{"compound": "cubic Mg₂NSc₆", "space_group": "#225", "method": "r2SCAN", "formation energy [eV per atom]": -0.48}
{"compound": "orthorhombic B₂La₂N₄Th", "space_group": "#71", "method": "r2SCAN", "volume [Å³ per atom]": 13.9}
{"compound": "MnFeGa2", "space_group": "I4/mmm", "system": "(100) surface", "method": "r²SCAN+rVV10", "surface energy [J/m²]": 1.71}
{"compound": "orthorhombic BaCrF₅", "space_group": "#19", "method": "HSE06, on the structure from r²SCAN", "electronic permittivity": 2.43}
{"compound": "MoZn7", "space_group": "Fm-3m", "method": "r2SCAN", "density [g/cm³]": 8.04, "energy above competing phases [meV/atom]": 23, "cohesive energy [eV/atom]": 2.01, "states at Fermi level [per eV per atom]": 0.27}
{"compound": "chalcopyrite AlLiTe₂", "method": "HSE06", "computed least direct gap [eV]": 3.13, "computed band gap with spin-orbit coupling [eV]": 2.88}
{"compound": "cubic C₃Sc₄", "space_group": "#220", "method": "derived from AMSET without the carriers' screening of phonons (r²SCAN's bands fitted to HSE06's, with spin-orbit coupling), and from the phonons' Boltzmann equation (r²SCAN+rVV10)", "peak figure of merit with holes at 900 K for the lattice scaled from 300 K": 0.528}
{"compound": "tetragonal Co₂Ge₂Nd", "space_group": "#139", "method": "r²SCAN+rVV10", "remark": "4f moments left out", "largest atomic moment [μB]": 1.06, "magnetisation [T]": 0.00, "size of the spin polarisation at Fermi level [%]": 0.00, "lead of parallel spins over the best other order [meV per magnetic atom]": -32}
{"compound": "Pt5TlP", "space_group": "P4/mmm", "method": "r2SCAN", "density [g/cm³]": 17.82, "energy above competing phases [meV/atom]": -9, "cohesive energy [eV/atom]": 5.13, "states at Fermi level [per eV per atom]": 0.19}
{"compound": "trigonal N₂SnZn", "space_group": "#156", "system": "temperature: 300, mass of: Sn, mass: 178.5", "method": "Boltzmann equation in r²SCAN, with Sn's mass set to 178.5", "share of the lattice thermal conductivity that is tunnelling between modes at 300 K by the Boltzmann equation in r2SCAN, with one element's mass changed [%]": 3.47, "share of the heat-carrying phonons' scattering that is by four-phonon collisions at 300 K by the Boltzmann equation in r2SCAN, with one element's mass changed [%]": 11.3, "free path beyond which half of the heat is carried at 300 K by the Boltzmann equation in r2SCAN, with one element's mass changed [nm]": 48.0, "lattice thermal conductivity along a at 300 K by the Boltzmann equation in r2SCAN, with one element's mass changed [W/(m K)]": 7.50, "lattice thermal conductivity along b at 300 K by the Boltzmann equation in r2SCAN, with one element's mass changed [W/(m K)]": 7.50, "lattice thermal conductivity along c at 300 K by the Boltzmann equation in r2SCAN, with one element's mass changed [W/(m K)]": 8.08}
{"compound": "NdOCl", "space_group": "P4/nmm", "method": "r2SCAN", "formation energy [eV per atom]": -3.39, "measured": "formation enthalpy = -1000 kJ/mol, or -3.456 eV/atom (powder, average of published experimental values)"}
{"compound": "rhombohedral BiCu₃Mg₂O₆", "space_group": "#167", "system": "(10-10) surface plane", "method": "r2SCAN", "surface energy [J/m²]": 0.87}
{"compound": "In3CrO6", "space_group": "R-3", "method": "r2SCAN", "remark": "without scattering by spins", "lattice thermal conductivity along a at 300 K by the Boltzmann equation in r2SCAN [W/(m K)]": 14.44, "lattice thermal conductivity along b at 300 K by the Boltzmann equation in r2SCAN [W/(m K)]": 14.44, "lattice thermal conductivity along c at 300 K by the Boltzmann equation in r2SCAN [W/(m K)]": 12.19, "mean lattice thermal conductivity with one isotope of each element at 300 K by the Boltzmann equation in r2SCAN [W/(m K)]": 13.71, "lattice thermal conductivity in its best direction at 300 K by the Boltzmann equation in r2SCAN [W/(m K)]": 14.44}
{"compound": "orthorhombic AgCaO₄P", "space_group": "#63", "method": "r2SCAN", "formation energy [eV per atom]": -2.40}
{"compound": "orthorhombic CoFeZr", "space_group": "#74", "method": "r2SCAN", "formation energy [eV per atom]": -0.21}
{"compound": "Cd2GeTe4", "space_group": "I-4", "method": "HSE06+D3", "formation energy [eV per atom]": -0.29}
{"compound": "hexagonal AuSb", "space_group": "#194", "method": "r²SCAN+rVV10", "bulk modulus [GPa]": 101}
{"compound": "NdScSi", "space_group": "I4/mmm", "system": "(001) surface", "method": "r2SCAN", "surface energy [J/m²]": 0.77}
{"compound": "dolomite-type B₂MnO₆Sn", "system": "(10-17) surface plane", "method": "r²SCAN+U", "surface energy [J/m²]": 1.01}
{"compound": "langasite-type Ba₃Ga₃NbO₁₄Si₂", "method": "r2SCAN", "lattice thermal conductivity along a at 300 K by the Boltzmann equation in r2SCAN [W/(m K)]": 2.34, "lattice thermal conductivity along b at 300 K by the Boltzmann equation in r2SCAN [W/(m K)]": 2.34, "lattice thermal conductivity along c at 300 K by the Boltzmann equation in r2SCAN [W/(m K)]": 3.54, "free path beyond which half of the heat is carried at 300 K by the Boltzmann equation in r2SCAN [nm]": 36.4, "mean lattice thermal conductivity with one isotope of each element at 300 K by the Boltzmann equation in r2SCAN [W/(m K)]": 2.76, "share of the heat-carrying phonons' scattering that is by four-phonon collisions at 300 K by the Boltzmann equation in r2SCAN [%]": 9.3}
{"compound": "cubic Cu₃Te₄Ti", "space_group": "#215", "method": "r2SCAN", "width of the hyperbolic range of photon energy [eV]": 0.00, "chroma C*": 12, "lightness L*": 69, "redness a*": -6, "yellowness b*": 11, "least plasma energy over polarisations [eV]": 2.30}
{"compound": "triclinic Ca₄Fe₉O₁₇", "space_group": "#1", "method": "r²SCAN+U", "volume [Å³ per atom]": 11.9}
{"compound": "Zn5Te4S", "space_group": "I-4", "method": "HSE06", "computed least direct gap [eV]": 2.38}
{"compound": "rhombohedral AlIn₃O₆", "space_group": "#146", "method": "r2SCAN", "volume [Å³ per atom]": 11.5}